First-principles data

ThTeF2 (Pmmn)
functional: SevenNet-0+D3(BJ) (machine-learned potential)
volume: 19.3 Å³ per atom

Zr3N2 (R-3m), at 1.5 gigapascals
functional: vdW-DF-cx
volume: 14.2 Å³ per atom

alpha-YC2, (001) biaxial strain, ε = +1%
functional: r²SCAN
volume: 14.2 Å³ per atom
experiment: unstrained YC2 (I4/mmm): volume = 13.95 Å³/atom (diffraction)

HfNbZnC (P-3m1)
functional: SevenNet-l3i5 (machine-learned potential)
volume: 15.6 Å³ per atom

Mg3STe2 (Imm2)
functional: r²SCAN
volume: 29.6 Å³ per atom

PdNiO2 (R-3m), -0.5% biaxial strain in the (0001) plane
functional: r²SCAN+SOC
volume: 10.5 Å³ per atom

TeO2 (Pmc21)
functional: r²SCAN+D3(BJ)
volume: 15.3 Å³ per atom
experiment: TeO2 (P41212): volume = 14.70 Å³/atom (diffraction)

ZnCuSn2P3Sb (P1)
functional: DFT-LDA
volume: 22.7 Å³ per atom

CaMg6La (P-6m2)
functional: GGA-PBEsol
volume: 26.6 Å³ per atom

RaInO6I (P312)
functional: B3LYP
volume: 17.3 Å³ per atom

SnGe3 (R3m), +1% biaxial strain in the (0001) plane
functional: GGA-PBEsol
volume: 26.2 Å³ per atom

InGa3P4 (Pmm2)
functional: HSE
volume: 21.6 Å³ per atom

MnRu2Ga (R-3m)
functional: CHGNet 0.3.0 (machine-learned potential)
volume: 13.5 Å³ per atom

La3RuZn2 (P4/mmm)
functional: BEEF-vdW
volume: 25.9 Å³ per atom

Ni3Cu2Ga (P2/m)
functional: MACE-MPA-0 (machine-learned potential)
volume: 11.7 Å³ per atom

Ti3VCN3 (Pmm2)
functional: r²SCAN
volume: 9.4 Å³ per atom

In3GaTeSe2S (Cm)
functional: rVV10
volume: 30.4 Å³ per atom

Cs3SbF6 (R3)
functional: PBEsol+D3
volume: 22.6 Å³ per atom

SrInSn4 (C2/m)
functional: HISS
volume: 29.3 Å³ per atom

Na2HgBr4 (Cmmm)
functional: r²SCAN
volume: 29.6 Å³ per atom

Ag3In (Pmm2)
functional: PET-MAD-S 1.6 (machine-learned potential)
volume: 18.5 Å³ per atom
experiment: Ag3In (Pm-3m): volume = 17.79 Å³/atom (diffraction)

Al6P5As (C222), at 2 GPa
functional: r²SCAN
volume: 20.4 Å³ per atom

Ba2MgCd3Ge4 (C222), +0.5% biaxial strain in the (001) plane
functional: HSE
volume: 25.2 Å³ per atom

TiAg (P4/mmm)
functional: HSE
volume: 16.9 Å³ per atom
experiment: volume = 17.17 Å³/atom (diffraction)